compound	symmetry	system	experiment	method	remark	result
rhombohedral BaTiO₃	R3m	-	BaTiO3 (tetragonal, P4mm): band gap 3.2 eV	PBE	-	calculated energy band gap 2.56 eV
Ti₃Ta₃Ru₄Cu₂	P3̄m1	V_Ti× center (8-fold site), 36-atom host supercell, chemical potentials taken from the elemental phases	-	r2SCAN	-	formation energy 2.54 eV
InAlNSb	R3m	Si_N center, 1-in-7 replacement	-	LDA	-	mean density of states in a window of roughly ±0.4 eV centred on E_F 0.222 states/eV per atom
BiSbTe₂Se	R3m	sheet, thickness 1 layer	-	LDA+SOC	-	calculated energy band gap 0.31 eV
zinc-blende SiGe	F4̄3m	(110) facet, H-terminated 7.9 Å slab	-	r2SCAN	-	valence band maximum below the vacuum level 4.70 eV
L12 Ag₃In	-	In_Ag× center, in the silver-rich limit, using a cell of 32 atoms	-	MACE-MPA-0 (machine-learned potential)	-	formation energy 0.40 eV
K₂H₄PN	Pm	Ba_K center (14-fold site), 1-in-8 replacement	-	PBE	-	ΔE_sub -0.17 eV
Zn₄S₃Se	P3m1	(112̄0) facet, film 7.7 angstroms in thickness	-	PBEsol	-	surface energy 0.44 J/m^2
alpha-GeSe	Pnma	-	band gap 1.0 eV (single crystal, optical absorption)	rVV10	-	calculated energy band gap 0.84 eV
Cd₄ZnSe₅	I4̄m2	-	-	WC	-	ΔH_f -0.55 eV atom⁻¹
MgZnO₂	I4₁/amd	(001) facet, film 8.6 angstroms in thickness	-	LDA	doubtful: it includes the strain energy of another functional's geometry	surface energy 1.10 J/m^2
hexagonal close-packed Zn	-	-	-	optB88-vdW	-	mean density of states in a window of roughly ±0.4 eV centred on E_F 0.197 states/eV per atom
Li₂Bi₂Se₃S	Imm2	-	-	LDA	-	calculated energy band gap 0.39 eV
TaRu₂Al	P4/mmm	Ag_Ru center, 1-in-16 replacement	-	LDA	doubtful: it includes the strain energy of another functional's geometry	ΔE_sub 2.20 eV
LiAlS₂	R3m	(112̄0) facet, film 5.6 angstroms in thickness	-	vdW-DF-cx	-	EA 4.12 eV
SnCdSe2	P4/mmm	In substituting for Cd, 1 in 8	-	LDA	-	mean density of states in a window of roughly ±0.4 eV centred on E_F 0.215 states/eV per atom
Mg₂SnSiN₄	I4̄	Mgᵢ× center, 32-atom host supercell, chemical potentials taken from the elemental phases	-	r2SCAN	doubtful: it includes the strain energy of another functional's geometry	formation energy 5.49 eV
HfSi	-	(100) film, ~14 Å thick, outermost Hf replaced by Sc	-	optB88-vdW	-	mean density of states in a window of roughly ±0.2 eV centred on E_F 0.489 states/eV per atom
W₃S₄Se₂	Cm	sheet, 4-layer stack	-	HSE06+D3(BJ)	doubtful	valence band maximum below the vacuum level 4.06 eV
cubic BaMoO₃	-	-	-	LDA	-	mean density of states in a window of roughly ±0.4 eV centred on E_F 0.374 states/eV per atom
ReWS₄	-	sheet	-	HSE06+D3(BJ)-ATM	doubtful: this k-mesh is coarse for a metal	work function φ 4.47 eV
LaYSc₂O₆	Cm	(010) facet, film 5.2 angstroms in thickness	-	LDA	-	EA 1.82 eV
Sc3C2F	P-3m1	(11-20) surface, 5.0 Å film	-	rSCAN	doubtful: it includes the strain energy of another functional's geometry	surface energy 2.40 J/m^2
SrSbSe2F	P4/nmm	sheet, 2 layers	-	r2SCAN+D3(BJ)	-	energy of cleavage 0.51 J/m^2
CaCdI₄	P2/m	-	-	PBE+D3	-	calculated energy band gap 2.34 eV
TiIrO4	Cmmm	(100) surface, 9.6 Å film	-	PBEsol	-	work function φ 5.93 eV
SnGeSb₄Te₈	P2/m	-	-	PBE	-	ΔH_f -0.02 eV atom⁻¹
GaAlPSb	P3m1	(112̄0) facet, film 12.3 angstroms in thickness	-	PBEsol+D3(BJ)	-	EA 4.06 eV
WMoN₂	Pmm2	-	-	PBEsol	-	mean density of states in a window of roughly ±0.4 eV centred on E_F 0.531 states/eV per atom
Ti₂S₃Se	Cm	-	-	PBE+D3(BJ)	doubtful	mean density of states in a window of roughly ±0.2 eV centred on E_F 0.305 states/eV per atom
HfZrO₄	Cmmm	V_Zr× center, 24-atom supercell	-	PBE	-	highest spin moment of any atom 0.611 Bohr magnetons
As₂Se₃	C2/m	-	a = 13.37, b = 3.73, c = 9.31 Å (powder, diffraction, on the paper's own axes)	PBE+D3(BJ)	-	cell length a 13.26 angstrom; b-axis length 3.744 angstrom; c 9.274 angstrom